Calculated properties

PBEsol predicts that Si: silicon with 1 C, 1 P and 1 H added, and 1 Si removed, in charge state +2, structure 48bf93 has an energy referenced to the starting point of -2.42 eV.

RPBE predicts that the (110) facet of AuNa2 [I4/mcm] has an E_a(NH3(g) dissociative adsorption, RPBE) of 0.91 eV, a DFT-RPBE NH3 dissociation barrier relative to the adsorbed molecule of 1.31 eV, a DFT-RPBE transition state energy for dissociative chemisorption of NH3 of 0.91 eV, a RPBE E_ads(NH3, molecular) of -0.40 eV and a dissociative chemisorption energy of NH3 with fragments on neighbouring sites at the RPBE level of 0.28 eV.

r2SCAN predicts that F6HfRb2 [P-3m1] has a total magnetic moment per atom of 0.00 μ_B/atom.

r2SCAN+rVV10 gives N3Te2Th3 [I4/mmm] a crystal density of 8.99 g/cc, a formation energy with respect to competing phases of 24 meV per atom and a cohesion energy of 6.80 eV atom⁻¹.

In experiments on AlH3 (R-3c), the optical gap is 3.72 eV (powder, UV-vis diffuse reflectance absorption edge). r2SCAN gives AlH3 [R-3c] a calculated min. direct gap of 3.13 eV.

HSE06 gives a 4-fold vacancy next to a single Sr atom in polar HfO2 (Δμ(O) = −2 eV) an adiabatic detrapping energy of the first captured electron of 1.90 eV, a relaxation energy for the first trapped electron of 1.31 eV, a correlation energy (U) of 0.375 eV and an E_B of 1.79 eV.

RPBE predicts that the (103) facet of Mg2PdRh2Sn4 [I-4m2] has an E_ad of H using RPBE of -0.41 eV, a CO adsorption energy (RPBE) of -1.51 eV and a relative adsorption energy E_ad(H) − E_ad(CO) at the RPBE level of 1.11 eV.

PBE barriers and bonds in kinetic Monte Carlo gives Al on Al(100), at 235 K and 0.1 ML/s a base-10 logarithm of the areal density of islands in cm⁻² of 12.92 and a seed-layer fraction not covered at 1 monolayers of 3.03 %.

r2SCAN predicts that a neutral vacancy on the O sublattice (VO) in Al2As3BO12 [C2] has a net magnetic moment of the vacancy supercell relative to the pristine supercell of 0.00 Bohr magnetons.

r2SCAN gives FeGe3La [I4mm] a crystal density of 7.13 g/cc, a formation energy with respect to competing phases of 30 meV per atom, a cohesion energy of 4.49 eV atom⁻¹ and an electronic density of states at the Fermi level N(E_F) of 0.32 per eV per atom.

When BLi3N2 (α, tetragonal, P42212) is measured, the density is 1.75 g/cm³ (experimental density). r2SCAN gives BLi3N2 [I4_1/amd] a crystal density of 1.79 g/cc, a formation energy with respect to competing phases of -200 meV per atom and a cohesion energy of 4.37 eV atom⁻¹.

r2SCAN, of the electrons alone, at long wavelengths predicts that Al2LaO6Y [R32] has a refr. index of 2.040 and a birefringence δ of 0.033.